First-principles data

## body-centered cubic Li
r²SCAN results
cell volume per atom: 21.0 A^3/atom
observed: volume = 21.05 Å³/atom (20 K, diffraction)

## In4BAs5 [Imm2]
r²SCAN results
ΔHf: -0.19 eV atom⁻¹

## Sn2CSi5 [Cmm2]
LDA results
cell volume per atom: 19.6 A^3/atom

## aluminum zirconium titanium oxide Al4ZrTiO10 [Amm2]
HSE06 results
lowest ω_opt(Γ) (< 0 if imaginary): 74.56 cm^-1

## CdB2O4 [Cccm], +0.8% uniaxial strain along [100]
r²SCAN results
lattice parameter a: 4.067 Å
cell length b: 8.049 Å
lattice parameter c: 8.064 Å
density: 4.983 g/cm³
mean nearest-neighbour distance: 1.609 Å
shortest bond length from B to its first coordination sphere: 1.467 Å

## cesium rubidium sodium selenide CsRbNa2Se2 [P4mm]
OFR2 results
cell volume per atom: 31.2 A^3/atom

## intermetallic TiAu2 [P2/m]
HISS results
DOS within ~0.4 eV of EF: 0.289 states/eV per atom
spin polarization P close to the Fermi level: -0.12 %
maximum atom-resolved spin moment: 1.577 Bohr magnetons

## Rb2TeBr4 [I4/mmm]
HLE17 results
calculated minimum direct band gap: 2.207 eV

## fluorite-type PtAl2
r²SCAN results
lattice parameter a: 5.902 Å
density: 8.046 g/cm³
mean nearest-neighbour distance: 2.556 Å
mean interatomic distance between platinum and its 8 nearest neighbouring atoms: 2.556 Å
observed: a = 5.92 Å (cF12), density = 7.963 g/cm³ (X-ray)

## intermetallic Hf4Nb4MgIn [Cmmm]
PBEsol results
cell volume per atom: 19.8 A^3/atom

## KAu2PSe4 [I222]
HSE06 results
cell volume per atom: 29.7 A^3/atom

## orthorhombic LaGaO3 [Pnma], +0.75% biaxial strain in the (001) plane
r²SCAN results
lowest ω_opt(Γ) (< 0 if imaginary): 72.11 cm^-1
average electronic part of the relative permittivity: 4.630
long-wavelength refractive index n∞ averaged over polarisation directions: 2.152

## MnCo2Ga3 [P4/mmm]
HSEsol results
remark: doubtful: the cell isn't fully relaxed
magnetic moment: 0.89 μB/atom

## intermetallic SrMgTaPt2 [I-4m2]
r²SCAN results
phonon-limited basal-plane resistivity at 300 K: 148.5 uOhm cm
phonon-limited resistivity along the c axis at 300 K: 201.9 uOhm cm
total EPC strength λ: 1.192
electronic mean free path at T = 300 K: 1.629 nm

## BaAl2O4 [C2], -3.6% uniaxial strain along [001], other dimensions held
PBEsol results
static k value: 10.3

## CuZnAlSe3 [Cm]
r²SCAN results
average distance from the Al site to its 4 nearest neighbors: 2.413 Å

## epsilon-InSe, +2.4% uniaxial strain along [0001]
rVV10 results
remark: doubtful: the gap is so narrow that the bands may be crossed or inverted
calculated minimum direct band gap: 0.051 eV
observed: unstrained InSe (P-6m2): band gap = 1.31 eV (4 K, near-band-edge photoluminescence peak)

## K2SeI4 [I4/mmm], +1.12% shear strain between [001] and [110]
PET-MAD-S 1.6+D3(BJ) (machine-learned potential) results
strain energy: 0.064 meV per atom
shear stress τ: 0.052 GPa

## InGaAs2 [Cm]
PBEsol results
cell volume per atom: 25.3 A^3/atom

## magnesium scandium hafnium oxide MgSc2HfO6 [R-3]
HISS results
calculated VBM–CBM gap: 7.31 eV

## CMo2 [P-3m1], -1.5% biaxial strain in the (10-10) plane
PET-OMAD-S (machine-learned potential) results
lowest ω_opt(Γ) (< 0 if imaginary): 179.8 cm^-1

## Si3GeSn2 [P3m1]
PBEsol results
remark: without LO-TO splitting
highest phonon wavenumber at q = 0 (without LO–TO splitting): 452 cm^-1

## In2Ga3Sb3As2 [R3m]
HSE06 results
cell volume per atom: 28.8 A^3/atom

## Mg2PN3 [Cmc2_1], -1% uniaxial strain along [001]
r²SCAN results
remark: without LO-TO splitting
highest phonon wavenumber at q = 0 (without LO–TO splitting): 1003 cm^-1

## L21 FeCo2Ga
SCAN+rVV10 results
magnetic moment: 1.27 μB/atom
observed: saturation moment per atom = 1.29 μB (at 4.2 or 5 K)

## RbCsZn2AsP [C2/m]
HSE06 results
density: 4.363 g/cm³
mean nearest-neighbour distance: 2.831 Å
lattice parameter a: 23.85 Å
cell length b: 4.195 Å
lattice parameter c: 7.271 Å
lattice parameter β (conventional cell): 107.8 degrees

## molybdenum tungsten oxide Mo3WO8 [Pm-3m]
SevenNet-l3i5 (machine-learned potential) results
cell volume per atom: 10.9 A^3/atom

## lutetium indium tin oxide Lu2InSn3O6 [C2/m]
SevenNet-l3i5 (machine-learned potential) results
lowest ω_opt(Γ) (< 0 if imaginary): 48.67 cm^-1

## La2Cu3Ge [Pmm2], on the lattice of La2Zn3Ge
PBEsol results
room-temperature resistivity: 65.4 uOhm cm

## FeSbAs [Pmn2_1]
HSE06 results
calculated VBM–CBM gap: 1.06 eV

## yttrium scandium indium nitride Y3Sc2In2N7 [R-3m]
r2SCAN+D3(BJ)-ATM results
cell volume per atom: 13.0 A^3/atom

## lanthanum nickel germanide La2Ni3Ge [R-3m]
r²SCAN results
cell volume per atom: 17.4 A^3/atom